Crystal & Symmetry & observed & Functional & Modulus of rigidity [GPa] & Young's modulus of elasticity [GPa] \\
\hline
Sc3NbP4 & P63/mmc & - & PBEsol & 76 & 189 \\
cubic Be5 Ni1 & No. 216 & - & r2SCAN & 164 & 361 \\
monoclinic Al5 Ti1 & No. 10 & - & r2SCAN & 51 & 130 \\
tetragonal K1 P1 Sr1 & No. 129 & - & r2SCAN+rVV10 & 6 & 17 \\
rutile NiF2 & P42/mnm & shear modulus = 45.9 GPa (rutile, 300 K, Hill average from single-crystal elastic constants, ultrasonic pulse) & r2SCAN+U & 43 & 117 \\
orthorhombic Cu1 Ge2 P3 & No. 44 & - & r2SCAN+rVV10 & 58 & 144 \\
Al4GeAs3 & P-43m & - & r2SCAN & 10 & 27 \\
trigonal Al2 Mg1 Si2 & No. 164 & - & r2SCAN+rVV10 & 40 & 100 \\
orthorhombic Ba1 Ge1 N2 & No. 64 & - & r2SCAN & 28 & 77 \\
HgSe & Pnma & HgSe (F-43m): shear modulus = 14.8 GPa (isotropic average of measured elastic constants) & r2SCAN+rVV10 & 10 & 26 \\
hexagonal B2 Ga1 Ti2 & No. 187 & - & PBEsol & 137 & 324 \\
monoclinic Ba5 Cu7 K7 O12 & No. 8 & - & r2SCAN+U & 22 & 58 \\
tetragonal Bi2 K1 O6 Sr1 & No. 121 & - & r2SCAN & 64 & 163 \\
antiperovskite Mg₃PN & - & - & r2SCAN & 86 & 200 \\
TiNbTe4 & P2/c & - & r2SCAN+D4 & 19 & 47 \\
Sc2O2Te & I4/mmm & - & r2SCAN & 45 & 118 \\
SrNd3Te4 & R-3m & - & r2SCAN & 25 & 64 \\
trigonal Sc1 Te2 Ti1 & No. 164 & - & r2SCAN & 35 & 88 \\
tetragonal Sr₂RhO₄ (distrontium rhodate) & No. 142 & - & r2SCAN & 59 & 153 \\
tetragonal Co1 Fe6 V2 & No. 139 & - & r2SCAN & 101 & 252 \\
Si3As4 & C2/m & - & r2SCAN & 17 & 38 \\
La3MnN5 & I4/mcm & - & r2SCAN & 67 & 174 \\
cubic Ba3 Pb1 S4 & No. 221 & - & r2SCAN+rVV10 & 26 & 67 \\
LiNbO3-type FeInO₃ & No. 161 & - & r2SCAN+U & 78 & 206 \\
Ca3NdO4 & R-3m & - & r2SCAN & 81 & 200 \\
orthorhombic Ge3 S1 Se2 & No. 62 & - & r2SCAN+rVV10 & 21 & 50 \\
rhombohedral O12 Sn1 V6 & No. 148 & - & r2SCAN & 66 & 179 \\
orthorhombic Pb₂NiWO₆ (lead nickel tungstate) & No. 62 & - & r2SCAN+U & 58 & 149 \\
monoclinic Mg1 Mo5 O8 & No. 14 & - & r2SCAN & 84 & 215 \\
monoclinic Na1 Sn1 Te3 Y1 & No. 12 & - & r2SCAN+rVV10 & 24 & 60 \\
trigonal Be2 Ni3 Zn1 & No. 164 & - & r2SCAN & 56 & 151 \\
In4Sn(PF6)4Cl2 & C2 & - & r2SCAN+rVV10 & 5 & 13 \\